Calculated properties

Ge5Si2Sn in No. 156, P3m1 order with 30% unlike pairs | PET-MAD-S 1.6 (machine-learned potential) | atomic volume: 23.6 Å³ per atom
LaLuRu6Si4 in No. 191 | PBEsol | atomic volume: 15.9 Å³ per atom
PdSn in No. 166 | PET-OMat-S (machine-learned potential) | atomic volume: 19.6 Å³ per atom [lab value: PdSn (Pnma): volume 18.74 Å³/atom (diffraction)]
HfSi4Ti3 in No. 11 | PET-OMAD-S (machine-learned potential) | atomic volume: 15.1 Å³ per atom
thorium disilicide (ThSi2) in No. 225 | PBEsol | atomic volume: 25.3 Å³ per atom [lab value: ThSi2 (P6/mmm): volume 19.35 Å³/atom (diffraction)]
Ge2PbSn in No. 115 | PBEsol | atomic volume: 29.9 Å³ per atom
beta-trisilicon tetranitride, at 10 GPa | r²SCAN | atomic volume: 10.0 Å³ per atom [lab value: Si3N4 (P63/m) at ambient pressure: volume 10.42 Å³/atom (diffraction)]
Tl2MgZnH6 in Fm-3m | PBE | atomic volume: 12.9 Å³ per atom
Hf2N5Ti3 in No. 71, -1.6% biaxial strain in the (001) plane | CHGNet 0.3.0 (machine-learned potential) | atomic volume: 10.4 Å³ per atom
Al3As6Ga4P in No. 119 | GFN1-xTB (tight binding) | atomic volume: 22.9 Å³ per atom
aluminum orthovanadate (AlVO4) in No. 113, at 4 GPa | MACE-MPA-0 (machine-learned potential) | atomic volume: 9.6 Å³ per atom
barium titanium oxide (BaTiO3) in No. 38, -1% biaxial strain in the (010) plane | PBEsol | atomic volume: 12.6 Å³ per atom [lab value: unstrained BaTiO3 (Amm2): volume 12.85 Å³/atom (diffraction)]
SnSiC2 in P63mc | PBE | atomic volume: 13.4 Å³ per atom
AgO2Y in No. 187, started as P-6m2 | MACE-MPA-0 (machine-learned potential) | atomic volume: 16.3 Å³ per atom
KF in Fm-3m | MACE-MPA-0+D3(BJ) (machine-learned potential) | atomic volume: 19.1 Å³ per atom [lab value: volume 19.11 Å³/atom (diffraction)]
C5GeSi4 in No. 119, -1.2% uniaxial strain along [110] | LDA | atomic volume: 10.3 Å³ per atom
GaN8Sc7 in No. 25 | PBEsol | atomic volume: 13.9 Å³ per atom
wurtzite CdTe in P63mc | Stillinger-Weber (force field) | atomic volume: 34.0 Å³ per atom [lab value: CdTe (F-43m): volume 34.01 Å³/atom (diffraction)]
rhombohedral tetraaluminium tricarbide in No. 166 | r²SCAN | atomic volume: 11.4 Å³ per atom [lab value: volume 11.42 Å³/atom (diffraction)]
As3GaIn3P in No. 25 | r²SCAN | atomic volume: 26.3 Å³ per atom
PdFePtNi in Pmmm | SevenNet-l3i5 (machine-learned potential) | atomic volume: 13.7 Å³ per atom
Mg15Eu6Cd8C in Fm-3m | PBE+U | atomic volume: 25.6 Å³ per atom
Ge2SSe in Pmn21, -1.5% biaxial strain in the (010) plane | rev-vdW-DF2 | atomic volume: 21.8 Å³ per atom
cotunnite (lead dichloride), +4.5% biaxial strain in the (001) plane | PET-OMat-S (machine-learned potential) | atomic volume: 29.4 Å³ per atom [lab value: unstrained PbCl2 (Pnma): volume 25.91 Å³/atom (diffraction)]
zirconium(IV) silicate (ZrSiO4) in No. 216 | MACE-MPA-0 (machine-learned potential) | atomic volume: 24.1 Å³ per atom [lab value: ZrSiO4 (I41/amd): volume 10.86 Å³/atom (diffraction)]
Cd4S4SeZn in No. 8 | SevenNet-l3i5 (machine-learned potential) | atomic volume: 25.5 Å³ per atom
Pb2SSe in C2/m, +3% biaxial strain in the (001) plane | r²SCAN | atomic volume: 29.1 Å³ per atom
Al2LuO6Y in No. 6 | PBE | atomic volume: 11.7 Å³ per atom
CuGe2Pt in No. 58 | PBEsol | atomic volume: 16.0 Å³ per atom
MoNa2O6Ti in No. 146, -3% biaxial strain in the (0001) plane | LDA | atomic volume: 10.5 Å³ per atom
NaCl-type mercury(II) sulfide | PBEsol | atomic volume: 20.4 Å³ per atom [lab value: HgS (F-43m): volume 25.05 Å³/atom (diffraction)]
NbS8W3 in No. 25, +0.5% biaxial strain in the (010) plane | PBE+D3(BJ) | atomic volume: 17.8 Å³ per atom